cubic TiMnPtAl (F-43m), (110) surface, 8.5 Å film by LDA => largest local magnetic moment (spin contribution) 3.886 Bohr magnetons
rhombohedral La6MoO12 (R-3), phosphorus substitutional on oxygen (next to 4 La), 1 in 24 by PBEsol (remark: doubtful: two programs disagree under PBEsol) => largest local magnetic moment (spin contribution) 0.532 Bohr magnetons
tetragonal Sr2FeAsO6 (I4/m) by r2SCAN (remark: not the ground state; doubtful) => largest local magnetic moment (spin contribution) 4.025 Bohr magnetons
Rb2MnCl4 (I4/mmm) by LDA => largest local magnetic moment (spin contribution) 4.288 Bohr magnetons; vs experiment: ordered moment = 4.4 μB (tetragonal, for Mn, 4.2 K)
Mn2O3 (Ia-3) by PBEsol+SOC => largest local magnetic moment (spin contribution) 3.754 Bohr magnetons, max. abs. orbital moment on a single atom 0.016 Bohr magnetons; vs experiment: Mn2O3 (Pbca): ordered moment = 4.2 μB (for Mn, 2 K, neutron powder diffraction)
AgCu2BiF8 (I422) by r2SCAN => largest local magnetic moment (spin contribution) 0.763 Bohr magnetons
trigonal FrK2F3 (P-3m1), barium substitutional on francium, 1 in 9 by HSE06 => largest local magnetic moment (spin contribution) 0.014 Bohr magnetons
H6AsNO4 (I-42d), Si substituting for As, 1 in 4 by PBEsol (remark: doubtful: the cell's symmetry or starting geometry may have kept it from a lower structure) => largest local magnetic moment (spin contribution) 0.127 Bohr magnetons